TlWOBr4 (space group C2/m, monoclinic), neutral missing Br atom (V_{Br}) (site 1 of 2), 28-atom supercell | HSE03+SOC | density of states within about 0.4 eV of the Fermi level: 0.412 states/eV per atom
Zr6AlTe2 (space group P31m), neutral Te interstitial, 27-atom cell | r2SCAN+SOC | density of states within about 0.4 eV of the Fermi level: 0.664 states/eV per atom
ZnRhHf2(110) slab (space group P4/mmm, tetragonal), film 9.3 angstroms in thickness | DFT-r2SCAN | work function: 4.24 eV
RbIO2F2 (space group Pca21) | DFT-HSE06 | formation energy: -1.45 eV/atom; vs observed: formation enthalpy -875.3 kJ/mol (298 K, solution calorimetry)